{"compound": "rhombohedral Ga2In2Sb3P", "space_group": "R3m", "method": "GGA-PBE", "V/N [Å³/atom]": 31}
{"compound": "rhombohedral ordered Ge0.625Si0.375", "space_group": "R3m", "method": "GGA-PBEsol", "V/N [Å³/atom]": 22}
{"compound": "monoclinic Pt3CoGeSi3", "space_group": "Pm", "system": "2 GPa", "method": "GGA-PBE", "V/N [Å³/atom]": 15}
{"compound": "CuPt-ordered GaAlAs2", "space_group": "R3m", "system": "-3% uniaxial strain along [0001]", "method": "GGA-PBE", "V/N [Å³/atom]": 23}
{"compound": "tetragonal NiCoFe2", "space_group": "P4/mmm", "method": "PET-OMat-S (machine-learned potential)", "V/N [Å³/atom]": 11}
{"compound": "rutile nickel(II) fluoride", "space_group": "P42/mnm", "system": "+1.6% (001) biaxial strain", "method": "r²SCAN", "V/N [Å³/atom]": 11, "experiment": "unstrained NiF2 (P42/mnm): volume 11.12 Å³/atom (diffraction)"}
{"compound": "tetragonal In2SrSi2", "space_group": "I4/mmm", "method": "GGA-PBE", "V/N [Å³/atom]": 25}
{"compound": "zincblende hafnium monocarbide", "system": "-1.5% [001] uniaxial strain", "method": "PET-OMat-S+D3(BJ) (machine-learned potential)", "V/N [Å³/atom]": 16}